Computed values

PET-OMat-S+D3(BJ) (machine-learned potential) run on NbAs2 (space group C2/m), -0.5% uniaxial strain along [100] finished: volume = 17.7 Å³ per atom [experiment: unstrained NbAs2 (C2/m): volume 18.01 Å³/atom (295 K, diffraction)]
PET-OMat-S (machine-learned potential) run on SrSi2 (space group P4132) (remark: without LO-TO splitting) finished: highest zone-center phonon frequency = 404 cm⁻¹
HSE06@PBE run on WMoTe4, sheet, +1.5% uniaxial strain in its plane, at right angles to a shortest lattice vector finished: computed band gap = 1.62 eV
DFT-PBEsol run on RhCoAl₂ (space group P4/mmm, tetragonal) finished: net magnetic moment = 0.05 μB per atom
PBE+D3(BJ) run on 1T'-molybdenum(IV) telluride, +1% (001) biaxial strain finished: longest distance from Te to its first shell of neighbours = 2.817 Å, strain normal to the (001) plane = -0.991 %
DFT-PBE run on VMn₂As₁₂ (space group C2/c, monoclinic) finished: formation energy = -0.11 eV per atom
PET-OMat-S (machine-learned potential) run on CuSbSe₂ (copper antimony diselenide) (space group R3m, rhombohedral) finished: volume = 26.6 Å³ per atom
DFT-PBEsol run on Hf₂WTiO₈ (space group Pm, monoclinic), -1.6% (001) biaxial strain finished: density of states within about 0.4 eV of the Fermi level = 0.363 states/eV per atom, largest spin moment on one atom = 0.000 μB, energy relative to the unstrained cell = 4.993 meV/atom, mean in-plane stress, positive in tension = -4.303 GPa
LAK run on Ti₃Se₄Te₂ (space group P3̄m1, trigonal) finished: density of states within about 0.2 eV of the Fermi level = 0.304 states/eV per atom
PBE+D3(BJ) run on epsilon-InSe (space group P-6m2), -3% biaxial strain in the (0001) plane finished: strain normal to the (0001) plane = 2.155 %
SevenNet-l3i5 (machine-learned potential) run on Au₆GaAlCl₁₂ (space group R3̄m, rhombohedral) (remark: doubtful: it relaxed to a cell whose proportions differ from the given one's by over 8%) finished: volume = 27.2 Å³ per atom
DFT-PBE run on MgPb4SSe4 (space group I4mm), +2.4% biaxial strain in the (110) plane, other dimensions held finished: mean electron effective mass = 0.34 electron masses
PET-OMAD-S (machine-learned potential) run on InFeNP (space group Pmm2), +3% biaxial strain in the (001) plane, other dimensions held finished: energy relative to the unstrained cell = 26.39 meV/atom, mean in-plane stress, positive in tension = 8.689 GPa
DFT-PBE run on SrPbZrSnO₆ (space group I4̄, tetragonal) finished: lowest optical phonon at the zone centre (negative if imaginary) = -86.53 cm⁻¹
HSE06@PBE run on Pb₂ZrSnO₆ (space group R3m, rhombohedral) finished: computed band gap = 4.11 eV
PBE+D3(BJ) run on CoSnH₃ (space group Cmcm, orthorhombic) finished: lattice constant a = 3.237 Å, lattice constant b = 13.18 Å, lattice constant c = 4.684 Å, density = 6.006 g/cm³, mean distance to the nearest neighbour = 1.482 Å